Task: estimate the SCAN result for tetragonal germanium dioxide.
Answer: average volume per atom 9.4 Å³ per atom
Measurements on it find a volume of 9.23 Å³/atom (diffraction).

Q: What does DFT-PBE give for NaHF2 (space group R-3m)?
A: The average volume per atom is 12.6 Å³ per atom.
Experiment gives it a volume of 11.98 Å³/atom (diffraction).

Q: What does PET-OMAD-S (machine-learned potential) give for Sr4S3O (space group Pm-3m)?
A: The average volume per atom is 24.6 Å³ per atom.

Task: estimate the DFT-PBEsol result for α-calcium fluoride (under an applied pressure of 16 GPa) (remark: without LO-TO splitting).
Answer: ω_max(Γ) 395 1/cm
Measurements on CaF2 (fluorite, Fm-3m) at ambient pressure find a highest zone-centre phonon of 323 cm⁻¹ (single crystal, 300 K, Raman spectroscopy).

Task: estimate the DFT-PBEsol result for α-GeTe (space group R3m) (-3% biaxial strain in the (0001) plane, other dimensions held).
Answer: calculated band gap Eg 0.00 eV
In experiments on unstrained GeTe (R3m), the optical gap is 0.5 eV.

Q: What does DFT-PBEsol give for the cadmium scandium selenide CdSc2Se4 (space group I-4)?
A: The calculated minimum vertical band gap is 2.348 eV.

Task: estimate the DFT-PBEsol result for D022 titanium trialuminide (under an applied pressure of 3 GPa).
Answer: DOS within ~0.2 eV of EF 0.422 states/eV per atom, mean Fermi velocity ⟨vF⟩ 4.687 10⁵ m/s, modulus of rigidity (Hill average) 98.50 GPa, E_Hill 233.5 GPa, stiffness matrix element C11 217.9 GPa and stiffness matrix element C12 101.5 GPa
Experiment gives TiAl3 (tI8, I4/mmm) at ambient pressure a shear modulus of 93 GPa (polycrystal, average of single-crystal constants). Experiment gives TiAl3 (tetragonal, I4/mmm) at ambient pressure a C11 of 217.7 GPa (single crystal) and a C12 of 57.7 GPa (single crystal). Experiment gives TiAl3 (I4/mmm) at ambient pressure a Young's modulus of 215 GPa.

Task: estimate the DFT-PBEsol result for zinc oxide (+0.5% (0001) biaxial strain).
Answer: calculated band gap Eg 0.73 eV
Measurements on unstrained ZnO (P63mc) find a band gap of 3.2 eV (bulk).

Task: estimate the DFT (r2SCAN) result for HfPt2Sn intermetallic (space group Fm-3m) (lattice fixed to that of HfNi2Sn).
Answer: mean nearest-neighbour (NN) spacing 2.694 Å and mean distance d_avg of the 8 nearest atoms from the Pt site 2.694 Å

Q: What does DFT-PBEsol give for zinc-blende boron phosphide (+1.5% strain applied along the [111] axis)?
A: The modulus of rigidity (Hill average) is 161.2 GPa, the E_Hill is 363.1 GPa, the E_strain is 2.955 meV/atom, the longitudinal stress in uniaxial tension (+) or compression (−) is 6.001 GPa and the Poisson's ratio (Voigt–Reuss–Hill average) is 0.126.
When unstrained BP (F-43m) is measured, the shear modulus is 136 GPa, the Young's modulus is 362 GPa (polycrystal, nanoindentation) and the Poisson's ratio is 0.19.

Task: estimate the DFT-PBE result for sodium chloride.
Answer: modulus of rigidity (Hill average) 14.35 GPa, E_Hill 35.88 GPa, stiffness matrix element C11 47.79 GPa, stiffness matrix element C12 11.93 GPa, stiffness matrix element C44 12.37 GPa and Poisson's ratio (Voigt–Reuss–Hill average) 0.250
Measurements on it find a shear modulus of 14.5 GPa (rock salt, 300 K, Hill average of measured single-crystal elastic constants, Brillouin scattering), a Young's modulus of 40 GPa (polycrystal, hot forged), a C11 of 49.1 GPa (293 K), a C12 of 12.9 GPa (rock salt, single crystal, bending and torsion), a C44 of 12.6 GPa (rock-salt, single crystal, 293 K) and a Poisson's ratio of 0.26 (single crystal, 300 K, isotropic average of handbook single-crystal elastic constants).

Task: estimate the DFT (LDA) result for beta-tin germanium (space group I41/amd).
Answer: average volume per atom 17.9 Å³ per atom
Experimentally, Ge (Fd-3m) has a volume of 22.63 Å³/atom (298 K, diffraction).

Task: estimate the DFT-PBEsol result for NaNCO (space group R3m) (+0.75% (0001) biaxial strain) (remark: without LO-TO splitting).
Answer: ω_max(Γ) 2264 1/cm

Q: What does DFT-PBEsol give for tantalum (space group Im-3m) (under an applied pressure of 3 GPa)?
A: The electron-phonon mass enhancement parameter λ is 0.924 and the electronic mean free path ℓ at 300 K is 3.857 nm.
In the lab, Ta (Im-3m) at ambient pressure shows an electron–phonon coupling constant of 0.69 (empirical, from tunnelling, Tc and specific heat).

Q: What does rev-vdW-DF2 give for the indium aluminum oxide InAlO3 (space group R3m) (-1% (0001) biaxial strain)?
A: The calculated minimum vertical band gap is 2.491 eV.

Q: What does MS2 give for InMgBi intermetallic (space group P4/nmm)?
A: The formation energy from the elements is -0.10 eV/atom.